Computed values

Crystal & Symmetry & System & Theory & Remark & Result & observed \\
\hline
ScIn & P4/mmm & $\mathrm{Hf_{Sc}}$, 1 in every 16 substituted & r²SCAN+rVV10 & - & N(E) within ~0.4 eV of E$_{F}$ 0.793 states/eV per atom & - \\
ordered MoS$_{0.6}$Se$_{1.4}$ & Cm & - & HSE06+D3(BJ) & doubtful: it includes the strain energy of another functional's geometry & enthalpy of formation -0.8 eV atom⁻¹ & - \\
Sr$_{5}$Mg (10$\bar{1}$0) surface & P$\bar{6}$2m & thickness t = 18.2 Å & GGA-PBEsol & - & surface energy σ 0.4 J m⁻² & - \\
YHOSe (100) surface & P2$_{1}$/m & thickness t = 10.3 Å & HISS & - & valence band maximum below the vacuum level 6.1 eV & - \\
ReMo$_{2}$WB$_{8}$ & Pm & - & r²SCAN & - & volume 9 Å3/atom & - \\
K2Rh2Se3S & Cm & - & PET-OMat-S (machine-learned potential) & - & Hill shear modulus 29.47 GPa; E$_{Hill}$ 74.68 GPa; highest zone-center phonon frequency of the computed cell 276.8 cm^-1; formation energy referenced to the P$\bar{3}$m1 phases of KRhSe$_{2}$ and KRhS$_{2}$ 7.220 meV/atom; Poisson's ratio from the Hill-averaged bulk and shear moduli 0.267; longitudinal wave speed c$_{L}$ in a polycrystal 4.302 km/s & - \\
Cs4CrTe4 & I-42m & (110) surface, 21.2 Å film & MACE-MPA-0 (machine-learned potential) & - & surface energy σ 0.2 J m⁻² & - \\
NbW$_{2}$MoTe$_{8}$ & P3m1 & - & r²SCAN+rVV10 & - & a 3.575 angstrom; cell length c 28.27 angstrom & - \\
CaScCu2Ge2 & P-3m1 & - & vdW-DF3-opt1 & - & N(E) within ~0.2 eV of E$_{F}$ 0.420 states/eV per atom & - \\
Zr$_{2}$RuGa$_{8}$ & P4/mmm & $\mathrm{Va_{Ru}}^{0}$, 44-atom supercell, referenced to the pure elements & LDA & doubtful: it includes the strain energy of another functional's geometry & formation enthalpy 1.6 eV & - \\
ZnBi$_{2}$MnO$_{6}$ & R3 & $\mathrm{Hg_{Zn}}$, 1 in every 4 substituted & LDA & doubtful: it includes the strain energy of another functional's geometry & energy of substitution 3.3 eV & - \\
Hg$_{3}$STe$_{2}$ (010) surface & Imm2 & thickness t = 6.7 Å & r²SCAN & - & mean nearest-neighbour distance 2.652 angstrom; geometric slab thickness excluding atomic radii 4.904 angstrom; minimum interatomic distance 2.537 angstrom & - \\
LaRhPdSbAs (100) surface & P4/nmm & thickness t = 8.9 Å & r²SCAN & - & surface energy σ 1.1 J m⁻² & - \\
RuSbAs (010) surface & P2$_{1}$/c & thickness t = 6.4 Å & HSE & - & calculated minimum vertical band gap 0.619 eV & - \\
ordered Ga$_{0.375}$Al$_{0.625}$As$_{0.75}$Sb$_{0.25}$ & Cm & $\mathrm{Sn_{Sb}}$ (next to 3 Al and 1 Ga), 1 in every 6 substituted & GAM & doubtful: the moment doesn't fit the electron count, so bands are partly filled on this k-mesh & M$_{tot}$ per cell 0.555 μB; maximum spin magnetic moment on a single atom 0.073 μB & - \\
Ta4RhCo & P4/mcc & Fe substituting for Co, 1 in 4 & GGA-PBEsol & - & N(E) within ~0.4 eV of E$_{F}$ 0.876 states/eV per atom & - \\
hexagonal CsCdBr$_{3}$ & - & - & HSE & - & a 7.843 angstrom; cell length c 6.853 angstrom & a = 7.681, c = 6.726 Å \\
Zr$_{2}$CoGe (010) surface & P2$_{1}$/m & thickness t = 11.2 Å & GGA-PBEsol & - & WF 3.8 eV & - \\
La2AsTe & P4/mmm & - & GGA-PBEsol & - & N(E) within ~0.2 eV of E$_{F}$ 0.406 states/eV per atom; average Fermi velocity 6.442 10⁵ m/s; Hill shear modulus 36.12 GPa; E$_{Hill}$ 91.99 GPa; C$_{11}$ 114.3 GPa; C$_{12}$ 71.32 GPa & - \\
Y$_{3}$Se$_{2}$ & P$\bar{3}$m1 & $\mathrm{S_{Se}}$, 1 in every 14 substituted & r²SCAN & - & energy of substitution -0.5 eV & - \\
TaNb$_{2}$C$_{3}$ & P4/nmm & - & r²SCAN & - & volume 11 Å3/atom & - \\
Li$_{5}$ReO$_{6}$ & C2/m & $\mathrm{Pb_{Li}}$ (site 1 of 3), 1 in every 20 substituted & mBEEF & - & M$_{tot}$ per cell 1 μB; maximum spin magnetic moment on a single atom 0.367 μB & - \\
MnBi2GeS6 & R3 & Sb substituting for Bi (site 1 of 2), 1 in 6 & r²SCAN+rVV10 & not the ground state; doubtful: it includes the strain energy of another functional's geometry & energy of substitution -0.4 eV & - \\
MgZr$_{3}$Pt$_{2}$PdAl$_{2}$ (010) surface & Amm2 & thickness t = 12.4 Å & BEEF-vdW & - & N(E) within ~0.2 eV of E$_{F}$ 0.828 states/eV per atom & - \\
Y$_{2}$ScZn (110) surface & P4mm & thickness t = 4.8 Å & HISS & - & calculated E$_{gap}$ 0.0 eV & - \\
ordered Hf$_{2.5}$Ti$_{1.5}$Zn & Amm2 & - & GGA-PBEsol & - & enthalpy of formation -0.1 eV atom⁻¹ & - \\
ZnPS$_{3}$ & - & $\mathrm{Va_{P}}^{0}$ in a sheet, 30-atom host supercell & HSE & doubtful & conduction band minimum below the vacuum level 4.6 eV & - \\
V$_{3}$Mo$_{2}$ & R$\bar{3}$m & - & r²SCAN+SOC & - & N(E) within ~0.2 eV of E$_{F}$ 0.833 states/eV per atom & - \\
ScHfN$_{2}$ (110) surface & P4/mmm & thickness t = 6.7 Å & LDA & doubtful: it includes the strain energy of another functional's geometry & surface energy σ 1.9 J m⁻² & - \\
WPd$_{12}$ (001) surface & Im$\bar{3}$ & thickness t = 3.7 Å & HSE & - & N(E) within ~0.2 eV of E$_{F}$ 0.369 states/eV per atom & - \\
In$_{5}$AlP$_{4}$Sb$_{2}$ & P3m1 & $\mathrm{Sn_{Sb}}$ (site 1 of 2), 1 in every 6 substituted & GGA-PBEsol & - & energy of substitution 0.4 eV & - \\
4H-Ag (11$\bar{2}$0) surface & - & thickness t = 8.6 Å & GGA-PBEsol & - & surface energy σ 1.1 J m⁻² & Ag (Fm-3m): mean surface energy = 1.14 J/m² (crystal-vapor) \\